## rhombohedral CdPt(BO$_3$)$_2$ in R-3, #148, gap: HSE06, wavelength: 589, thickness: 500
r2SCAN+rVV10 results
theoretical E$_P$ at the smallest direct gap: 0.03 eV

## tetragonal NaAlTe$_2$ in I-42d, #122
hybrid DFT (HSE06) results
theoretical E$_{gap}$: 3.09 eV

## tetragonal NaLi$_3$(NH$_2$)$_4$ in I-4, #82
hybrid DFT (HSE06) results
formation enthalpy: -0.50 eV atom⁻¹

## cubic ScRh$_2$Pb in Fm-3m, #225
DFT (PBEsol) results
theoretical E$_{gap}$: 0.00 eV

## CsRb2K2Br5 in Immm
DFT (r2SCAN) results
total magnetic moment per atom: 0.00 μB per atom

## PbGeTe2 in R3m
DFT (r2SCAN) results
mass density: 7.10 g/cm3
cohesive energy: 3.04 eV atom⁻¹

## monoclinic niobium tetrachloride in C2/m, #12
r2SCAN+D4 results
formation enthalpy: -1.61 eV atom⁻¹
measured: formation enthalpy -694.5 kJ/mol (298 K)

## rhombohedral KBrF$_2$ in R-3m, #166
DFT (PBE) results
total magnetic moment per atom: 0.00 μB per atom

## monoclinic Y$_2$BrCl$_2$ in C2/m, #12
HSEsol results
theoretical E$_{gap}$: 1.20 eV

## rhombohedral rubidium lead fluoride in R3c, #161
HSE06+D3 results
theoretical E$_{gap}$: 5.13 eV

## monoclinic Ba$_3$Mn$_2$O$_5$ in C2/m, #12
r2SCAN+U results
largest atomic magnetic moment: 4.04 Bohr magnetons
spontaneous magnetization: 0.00 T
energy gain of the FM state over the most stable alternative spin configuration: -10 meV per magnetic atom

## Cs2H17 in P3
DFT (r2SCAN) results
formation enthalpy: -0.03 eV atom⁻¹

## triclinic Fe$_2$CrO$_3$F$_3$ in P-1, #2
r2SCAN+U results
cell volume per atom: 11.4 A^3/atom

## orthorhombic Cs$_2$NiAs$_2$ in Cmcm, #63, temperature: 600, doping: 20
a constant relaxation time in r2SCAN results
CRTA Seebeck coefficient α at an n-type carrier density of 10²⁰ cm⁻³ and 600 K: -295 μV K⁻¹
CRTA Seebeck coefficient α at a p-type carrier density of 10²⁰ cm⁻³ and 600 K: 339 μV K⁻¹

## rhombohedral Cs$_5$Pb$_2$F$_9$ in R32, #155
DFT (r2SCAN) results
cell volume per atom: 26.3 A^3/atom

## Al7CrO10(OH)4 in P1, pH: 13
a Pourbaix diagram (r2SCAN+U, with tabulated energies of ions and oxides) results
Gibbs free energy relative to the stable Pourbaix phases at 0.6 V and pH 13: 0.07 eV atom⁻¹
dissolved plus gaseous atom fraction on an O- and H-free basis (pH = 13, E = 0.6 V): 88 %
volume ratio of oxygen-containing solid products to the parent phase at pH 13 and 0.6 V: 0.1